A (11-20)-oriented surface of Ag1 Ba1 Zn2 (space group R3m) (9.0 Å thick film) was studied in r2SCAN, where its work function equals 2.99 eV. The (010) surface of Ca2HfPbO6 (space group P21/c) (8.7 Å film) was studied in r2SCAN+rVV10, where its electron affinity equals 4.33 eV. Within HSE06, a (10-10)-oriented surface of In6 Mg1 Sn2 (space group P-3m1) (9.0 Å thick film) (remark: doubtful) is found to have a density of states within about 0.2 eV of the Fermi level of 0.291 states/eV per atom. ordered SnS0.5Se1.5 (space group Pmn2_1) was studied in HSEsol, where its calculated band gap equals 1.28 eV. Within HSE06, a Ti dopant on a Sc site (TiSc) in Al1 Nb2 Sc1 (space group P4/mmm) (1 out of 8) is found to have a substitution energy of -0.27 eV. Within r2SCAN, Ge substituting for Sb (next to 4 In) in In3AlAs2Sb2 (space group Pmm2) (1 in 8) is found to have a lattice constant a of 4.325 Å, a lattice constant b of 4.400 Å, a lattice constant c of 12.52 Å, a mean distance from the doped site to its 4 nearest neighbours of 2.612 Å and a change in volume per atom of -1.341 %. Al3B2As5 (space group I-4m2) was studied in PET-MAD-S 1.6 (machine-learned potential), where its volume equals 19.0 Å³ per atom. Experiment gives CuMoO4 (P-1) a = 4.737, b = 4.872, c = 5.864 Å (crystal structure determination, on the paper's own axes). Within r2SCAN, CuMoO4-III (remark: not the ground state) is found to have a lattice constant a of 4.746 Å, a lattice constant b of 4.858 Å, a lattice constant c of 5.874 Å, a density of 5.562 g/cm³, a mean distance to the nearest neighbour of 1.834 Å and a shortest distance between two atoms of 1.756 Å.